DFT results

We ran r2SCAN meta-GGA on YTiAu<sub>6</sub> (P1) (P1-ordered, unlike-pair fraction 50%) and found that its formation energy is -0.54 eV per atom.
When Au₄B₄TeSSe₆ (P1) is calculated with PET-OMAD-S (machine-learned potential), the volume is 18.4 Å³ per atom.
We ran r2SCAN meta-GGA on Ag<sub>4</sub>Cd<sub>2</sub>SnGeS<sub>8</sub> (Pm) (pressure: 4.5 GPa) and found that its mean electron effective mass is 0.16 electron masses.
When FeAlGe (I4mm) is calculated with SevenNet-0 (machine-learned potential), the volume is 13.0 Å³ per atom.
We ran PET-MAD-S 1.6 (machine-learned potential) on TaW<sub>4</sub>MoAs<sub>6</sub> (P3m1) (remark: without LO-TO splitting) and found that its highest zone-center phonon frequency is 323 cm⁻¹.
When SrNiTeO6 (P312) is calculated with MACE-MPA-0+D3(BJ) (machine-learned potential), the lowest optical phonon at the zone centre (negative if imaginary) is 117.5 cm⁻¹.
When TiTaGaC (P-3m1) is calculated with r2SCAN meta-GGA, the density is 9.256 g/cm³, the mean distance to the nearest neighbour is 2.308 Å, the lattice constant a is 3.089 Å, the lattice constant c is 13.48 Å and the mean distance from the Ti site to its 3 nearest neighbours is 2.118 Å.
When Pb<sub>3</sub>NiO<sub>4</sub> (R-3c) is calculated with r2SCAN meta-GGA, the volume is 16.1 Å³ per atom.
We ran r2SCAN meta-GGA on Ru3Co5 (Cmmm) and found that its formation energy is 0.19 eV per atom.
When ilmenite-type MgGeO3 (R-3) (-1.5% uniaxial strain along [1-100]) is calculated with DD-RSH-CAM, the theoretical smallest direct gap is 7.953 eV. When unstrained MgGeO3 (Pbca) is measured, the optical gap is 5.68 eV (polycrystal, 295 K, diffuse reflectance).
We ran r2SCAN meta-GGA on NaInTe (Cmcm) and found that its volume is 32.0 Å³ per atom.
We ran r2SCAN meta-GGA on Pd<sub>2</sub>AgSn (P4/mmm) and found that its lattice constant a is 3.999 Å, its lattice constant c is 8.444 Å, its density is 10.81 g/cm³ and its mean distance to the nearest neighbour is 2.802 Å.
When Ba<sub>3</sub>Mg<sub>4</sub>Zn<sub>2</sub>Sb<sub>6</sub> (P31m) (under uniaxial strain of -0.8% in the [11-20] direction) is calculated with DFT (PBEsol), the hole mass (harmonic mean over directions) is 0.181 m_e, the energy relative to the unstrained cell is 0.386 meV/atom and the uniaxial stress, positive in tension is -0.492 GPa.
When Lu2SeO5 (Aem2) is calculated with r2SCAN+D3(BJ), the formation energy is -2.76 eV per atom.
We ran AM05 on FePd<sub>2</sub>Ni<sub>5</sub> (I4/mmm) (pressure: 1.5 GPa) and found that its density of states within about 0.2 eV of the Fermi level is 0.932 states/eV per atom, its spin polarisation near the Fermi level is -58.74 % and its largest spin moment on one atom is 2.829 μB.
When Na<sub>2</sub>LiMnH<sub>6</sub> (P-3m1) is calculated with MN15-L, the net magnetic moment is 0.40 μB per atom.